DFT results

Mg5CdSSe5 (P31m); HSE06+BSE; refractive index at λ = 589 nm from the Bethe–Salpeter equation: 2.420
orthorhombic PdTa5 (Cmmm, #65), (010) surface plane, 6.7 Å thick; EAM (force field); surface energy σ: 2.21 J/m^2
cubic Co5Zr (F-43m, #216); r2SCAN; unit-cell edge length a: 6.716 Å
rhombohedral sodium hexachlorozirconate(IV) (R-3, #148), two-dimensional (2D) nanosheet, 3 layers thick; HSE06+D3(BJ) (remark: doubtful); electron effective mass: 2.44 m_e
Rh4Ni (Immm), (001) surface, 6.6 Å film; MS0 (remark: doubtful); work function: 4.86 eV
ZrSSe (P63mc), neutral O interstitial, 24-atom cell; HSE06+D3(BJ); calculated largest energy gap near the Fermi level: 1.454 eV; calculated E_LUMO − E_HOMO: 1.454 eV; vs lab value: undoped ZrSSe (alloy, P-3m1): band gap 1.32 eV (optical absorption)
TlI3 (Pnma), (010) surface, 12.4 Å film; SevenNet-l3i5 (machine-learned potential); surface energy σ: 0.02 J/m^2
tetragonal Co3VSi5 (I-4m2, #119); r2SCAN; electronic DOS in a window of about ±0.4 eV centered on the Fermi energy: 0.343 states/eV per atom
cubic RhZrAs (F-43m, #216), neutral Zr-on-Rh antisite (Zr_Rh), 24-atom supercell; PBEsol; average nearest-neighbor outward relaxation at the defect site: 0.107 Å; maximum displacement of a host atom from its unrelaxed position: 0.214 Å
rhombohedral Cd8Sr4Ca3Ba (R3m, #160); HSE06 (remark: doubtful); electronic DOS in a window of about ±0.4 eV centered on the Fermi energy: 0.678 states/eV per atom
trigonal MoTa5 (P-3m1, #164), (10-10) surface plane, 8.0 Å thick; r2SCAN+SOC; work function: 3.86 eV
Ti2SiAsTe2, neutral As-on-Ti antisite (As_Ti) in a sheet, 24-atom supercell; r2SCAN (remark: doubtful); work function: 4.68 eV
AuAlS2 (C2/m); r2SCAN; bulk modulus B_0: 88 GPa
orthorhombic Rh3ScY2 (Cmmm, #65), (010) surface plane, 14.1 Å thick; PET-OMat-S (machine-learned potential); surface energy σ: 1.10 J/m^2
tetragonal FeYSi (P4/nmm, #129), (100) surface plane, 10.0 Å thick; PBEsol; magnetic moment: 0.25 μ_B/atom
Ba4Pd3 (I-43d), Au substituting for Pd, 1 in 12; r2SCAN+rVV10; substitution energy E_sub: -0.36 eV
tetragonal Al3Ga2P5 (I-4m2, #119), Ge-for-P substitution (Ge_P) (site 1 of 3), 1 of 25 replaced; SevenNet-0 (machine-learned potential); substitution energy E_sub: 1.11 eV
hexagonal Sn2Ga3CuCa3 (P-62m, #189); PBEsol; calculated VBM–CBM gap: 0.00 eV
rhombohedral indium sesquitelluride (R-3c, #167); PBEsol; electronic DOS in a window of about ±0.2 eV centered on the Fermi energy: 0.119 states/eV per atom
fcc gold, Ge on a lattice site (Ge_Au), 1 of 27 replaced; HSE06 (remark: doubtful); substitution energy E_sub: 0.24 eV
orthorhombic MoTaSe3Te (Pmm2, #25); rVV10; formation enthalpy: -0.52 eV/atom
BaNb7O9 (P4/mmm), Ga substituting for Nb (site 3 of 3), 1 in 14; rev-vdW-DF2 (remark: doubtful: it includes the strain energy of another functional's geometry); substitution energy E_sub: 2.15 eV
cobaltic chloride, neutral Co monovacancy (V_Co) in a sheet, 32-atom supercell; r2SCAN; electron affinity: 7.15 eV
tetragonal MoTaO4 (I41md, #109); PBEsol; formation enthalpy: -2.35 eV/atom